First-principles data

Task: estimate the hybrid DFT (HSE06) result for ZnSnO2 in Pbca.
Answer: calculated least direct gap 3.18 eV, calculated band gap with spin-orbit coupling 3.17 eV, density 5.40 g/cm³ and energy above competing phases 30 meV/atom

Task: estimate the DFT (r2SCAN) result for the (10-12) MgCu2Sn surface in P63/mmc.
Answer: work function 3.86 eV

Task: estimate the strained cells' levels (r2SCAN, without spin-orbit coupling) result for Cu2SiO3 in Cmc21.
Answer: holes' deformation potential 1.5 eV

Q: What does r2SCAN, with independent particles give for Cu2SnS2Cl2 in R-3m?
A: The film's extinction coefficient k at 193 nm is 1.10 and the film's refractive index n at 193 nm is 1.97.

Task: estimate the Boltzmann equation in r2SCAN result for PbSeO3 in P41 (temperature: 300).
Answer: mean width of the phonons, as a share of their frequency, at 300 K by the Boltzmann equation in r2SCAN 8.98 %

Task: estimate the DFT (r2SCAN) result for Ta2Hg in I4/mmm.
Answer: formation energy 0.30 eV/atom

Q: What does r2SCAN+rVV10 give for AgIn3Sb2Te2 in P-4m2?
A: The net magnetic moment is 0.00 μB/atom.

Task: estimate the Boltzmann equation in the hybrid HSE06 result for Tl2CuAsO4 in P21/c (temperature: 300) (remark: relaxed again to a c axis 12% longer than its try's).
Answer: mean width of the phonons, as a share of their frequency, in HSE06 at 300 K 19.5 %

Task: estimate the DFT (r2SCAN) result for TiRu2Be in Fm-3m.
Answer: shear modulus 73 GPa and Young's modulus 196 GPa

Q: What does DFT (r2SCAN) give for CaCo2Si2 in I4/mmm (spin-orbit: if heavy)?
A: The phonon-limited resistivity at 300 K along the best direction in r2SCAN, with any correction for spin-orbit coupling is 8.44 μΩ cm, the ratio of the highest to the lowest resistivity by direction in r2SCAN, with any correction for spin-orbit coupling is 1.68, the phonon-limited resistivity at 77 K by Ziman's formula in r2SCAN, with any correction for spin-orbit coupling is 1.06 μΩ cm, the rise of the phonon-limited resistivity with temperature at 300 K in r2SCAN, with any correction for spin-orbit coupling is 0.406 % per K, the Drude lifetime of the electrons at 300 K in r2SCAN, with any correction for spin-orbit coupling is 24.9 fs and the plasma energy in r2SCAN, with any correction for spin-orbit coupling is 4.12 eV.

Q: What does DFT (r2SCAN) give for Li4CoH4 in I4/m?
A: The net magnetic moment is 0.11 μB/atom.

Q: What does DFT (r2SCAN) give for the (201) surface of Y4InAlSi4 in P4/m?
A: The surface energy is 1.12 J/m2.

Q: What does DFT (r2SCAN) give for magnesia?
A: The bulk modulus is 167 GPa.
Experiment gives MgO (Fm-3m) a bulk modulus of 163.1 GPa (experimental value quoted from Sinogeikin and Bass).

Task: estimate the DFT (r2SCAN) result for BaFe2OS2 in Pmmn.
Answer: largest atomic moment 2.94 μB, magnetisation 0.00 T and lead of parallel spins over the best other order -96 meV per magnetic atom
When it is measured, the ordered moment is 3.17 μB (for Fe, 1.8 K, neutron powder diffraction).

Task: estimate the DFT (r2SCAN) result for ilmenite FeTiO3 in R-3.
Answer: net magnetic moment 0.80 μB/atom

Task: estimate the r2SCAN+U+rVV10 result for VClF2 in C2/m.
Answer: largest atomic moment 1.52 μB, magnetisation 0.00 T and lead of parallel spins over the best other order -13 meV per magnetic atom